Simulation summary

Calculations on Zn6SSe5 (No. 156) with PBEsol yield a calculated Eg^dir of 1.309 eV.
With PBE, we obtain for B1 AlN a calculated Eg^dir of 5.516 eV. Experimentally, AlN (F-43m) has a smallest direct gap of 5.93 eV (film, spectroscopic ellipsometry).
Calculations on α-Ga2O3 (+2.4% [11-20] uniaxial strain) with PBEsol yield a calculated Eg^dir of 2.773 eV. When unstrained Ga2O3 (corundum, R-3c) is measured, the smallest direct gap is 5.32 eV.
Calculations on La2O2Se (No. 164) ((0001) biaxial strain, ε = -1%) with HSE06@PBE yield a calculated Eg^dir of 3.861 eV.
With revPBE+D3(BJ), we obtain for ordered Sn0.5Si0.5O2 (No. 3) (at 3 GPa) a calculated Eg^dir of 2.409 eV.
With r²SCAN, we obtain for H2HfWO6 (R-3) a calculated Eg^dir of 2.968 eV.
Calculations on HfSnGe2O8 (No. 8) with AM05 yield a calculated Eg^dir of 2.507 eV.
Calculations on ordered In0.75Al0.25N (No. 12) (+1% [010] uniaxial strain) with HSE06@PBE yield a calculated Eg^dir of 1.549 eV.
Calculations on CaSnCl4 (No. 129) with HSE06@PBE yield a calculated Eg^dir of 4.153 eV.
With LDA, we obtain for rock-salt ZnO a calculated Eg^dir of 2.638 eV. Experimentally, ZnO (adamantine, P63mc) has a band gap of 3.3 eV (300 K).
Calculations on ordered Cd0.25Zn0.75Te (No. 115) with PBEsol0 yield a calculated Eg^dir of 2.666 eV.
With PBE, we obtain for In2ScGaO6 (No. 187) a calculated Eg^dir of 2.102 eV.
Calculations on γ-Si3N4 (Fd-3m) (+1% biaxial strain in the (001) plane) with HSE06@PBE yield a calculated Eg^dir of 4.470 eV. As measured, unstrained Si3N4 (γ, spinel, Fd-3m) has a band gap of 5.05 eV.
Calculations on a 2D sheet of ordered HfS0.5Se1.5 (strained +6% along both in-plane axes) with SCAN yield a calculated Eg^dir of 1.677 eV.
With PBE+D4, we obtain for SiC (P3m1) (-1.2% biaxial strain in the (10-10) plane) a calculated Eg^dir of 2.987 eV. In the lab, unstrained SiC (cubic, F-43m) shows a smallest direct gap of 6.0 eV (300 K).
With GW (G0W0 from PBE), we obtain for ordered Al0.25In0.75As (No. 215) a calculated Eg^dir of 0.764 eV.